{"compound": "YV2Fe5Co5", "space_group": "Imm2", "method": "PBE", "length of lattice vector a [Å]": 4.642, "unit-cell edge length b [Å]": 8.383, "c [Å]": 8.407}
{"compound": "Pb4S2SeTe", "space_group": "Pm", "method": "revTPSS", "theoretical direct band gap [eV]": 0.547}
{"compound": "ordered Sn0.625Si0.375", "space_group": "P3m1", "system": "-1.5% biaxial strain in the (0001) plane", "method": "PBEsol", "D(E) averaged from about 0.2 eV below to about 0.2 eV above EF [states/eV per atom]": 0.177, "E_strained − E_unstrained [meV atom⁻¹]": 4.217, "avg. in-plane stress (+ = tension) [GPa]": -1.606}
{"compound": "ZrNbS3Te", "space_group": "P3m1", "method": "PBE+D3(BJ)", "D(E) averaged from about 0.2 eV below to about 0.2 eV above EF [states/eV per atom]": 0.793}
{"compound": "PbZn3S4", "space_group": "R3m", "method": "PBEsol", "volumetric mass density [g/cc]": 4.988, "⟨dNN⟩ [Å]": 2.378, "length of lattice vector a [Å]": 3.845, "c [Å]": 41.47, "mean Zn-site bond distance (CN = 4) [Å]": 2.337}
{"compound": "As2Se", "space_group": "I4_1/amd", "method": "PBEsol", "formation energy [eV/atom]": 0.04}
{"compound": "ScAlO3", "space_group": "R3c", "method": "WC", "theoretical band-gap energy [eV]": 4.72}
{"compound": "CsV2P2", "space_group": "I4/mmm", "method": "MS2", "remark": "doubtful: it includes the strain energy of another functional's geometry", "formation energy [eV/atom]": -0.51}
{"compound": "Zr2OsCu", "space_group": "P4/mmm", "system": "+1.6% uniaxial strain along [110]", "method": "PBE", "E_strained − E_unstrained [meV atom⁻¹]": 2.202, "applied uniaxial stress (σ > 0 for tension) [GPa]": 2.585}
{"compound": "ordered Hf0.25Ti0.75O2", "space_group": "I-42m", "method": "PBEsol", "lowest zone-center optical phonon frequency (negative if imaginary) [cm^-1]": -88.47, "average ε∞": 7.071, "static refractive index n(0) averaged over directions": 2.659, "birefringence n∥ − n⊥ relative to the optic axis": -0.341}
{"compound": "MgWO4", "space_group": "Cmcm", "experiment": "MgWO4 (wolframite, P2/c): band gap 4.06 eV (direct, optical absorption)", "method": "PBEsol", "theoretical band-gap energy [eV]": 4.62}
{"compound": "GaAl2P3", "space_group": "P3m1", "method": "LDA", "theoretical direct band gap [eV]": 2.035}
{"compound": "WSSe", "space_group": "Pm", "system": "-3.6% biaxial strain in the (001) plane", "experiment": "WSSe (P3m1): optical gap 1.89 eV (film, 1 layer, 4 K, reflectance contrast and photoluminescence)", "method": "PBE+D3(BJ)", "theoretical band-gap energy [eV]": 0.92}
{"compound": "Pt6GeSi2", "space_group": "P31m", "system": "at 6 GPa", "method": "PBEsol", "D(E) averaged from about 0.2 eV below to about 0.2 eV above EF [states/eV per atom]": 0.178}
{"compound": "Sb", "system": "sheet", "method": "PBEsol+D3(BJ)", "WF [eV]": 3.87}
{"compound": "ScSbO4", "space_group": "I-4", "method": "PBE", "theoretical band-gap energy [eV]": 3.70}